Formula & Space group & System & observed & Functional & Remark & Result \\
\hline
YCl$_{3}$ & P6$_{3}$/m & at 3 GPa & - & rSCAN & doubtful & hole effective mass m$_{h}$* harmonically averaged over directions 2.040 m_e \\
T2-MgAl$_{2}$C$_{2}$ & - & -1.2% biaxial strain in the (0001) plane & unstrained MgAl2C2 (P-3m1): volume = 11.49 Å³/atom (298 K, diffraction) & DFT-PBEsol & - & mean atomic volume 11.2 A^3/atom \\
BaCaSn$_{2}$O$_{6}$ & Amm2 & - & - & DFT-PBEsol & - & conduction-band effective mass 0.19 m_e \\
TiTa$_{2}$Si$_{6}$ & C222 & - & - & DFT-PBE & - & DOS within ~0.2 eV of E$_{F}$ 0.234 states/eV per atom \\
CdZnSSe & P3m1 & at 4 GPa & - & Stillinger-Weber (force field) & - & mean atomic volume 22.4 A^3/atom \\
Ni$_{2}$NBr & P3m1 & - & - & DFT-PBE & - & mean atomic volume 14.6 A^3/atom \\
WMoS$_{3}$Te & P3m1 & -3% biaxial strain in the (0001) plane & - & DFT (LDA) & - & mean atomic volume 17.7 A^3/atom \\
TiSi2O6 & C222 & -2.4% biaxial strain in the (100) plane & - & DFT-PBE & - & hole effective mass m$_{h}$* harmonically averaged over directions 2.015 m_e \\
double perovskite Ba$_2$CoO$_6$W & - & - & ordered moment = 2 μB (cubic double perovskite, rock-salt ordered, powder, for Co, 2 K, neutron diffraction) & DFT (LDA) & - & DOS within ~0.2 eV of E$_{F}$ 0.459 states/eV per atom; spin polarization around the Fermi energy -99.73 %; largest atomic spin magnetic moment 2.527 Bohr magnetons \\
NaLaZr$_{2}$O$_{6}$ & P4/mmm & - & - & SevenNet-l3i5 (machine-learned potential) & - & incompressibility 157 GPa \\
Cd$_{7}$S$_{2}$Se$_{5}$ & Immm & Immm order with 48% unlike pairs & - & RPBE & - & E$_{form}$ -0.50 eV atom⁻¹ \\
GaScAl2N4 & R-3m & - & - & PET-OMat-S (machine-learned potential) & - & isotropic shear modulus μ (Hill approximation) 147.2 GPa; VRH-averaged elastic modulus E 360.7 GPa; elastic constant C$_{11}$ 454.8 GPa; elastic constant C$_{12}$ 121.7 GPa; elastic constant C$_{13}$ 79.04 GPa; elastic constant C$_{33}$ 502.5 GPa \\
CdZrCSe & P3m1 & - & - & r²SCAN+SOC & - & computed minimum vertical band gap 1.293 eV \\
In$_{4}$Se$_{3}$S & P3m1 & - & - & SevenNet-l3i5+D3(BJ) (machine-learned potential) & - & E$_{form}$ -0.51 eV atom⁻¹ \\
ZnSnN$_{2}$ & R3m & +2% biaxial strain in the (0001) plane, other dimensions held & - & DFT (LDA) & - & computed electronic band gap 0.00 eV \\
MnZnS2 & Cm & - & - & DFT (LDA) & doubtful & hole effective mass m$_{h}$* harmonically averaged over directions 0.907 m_e \\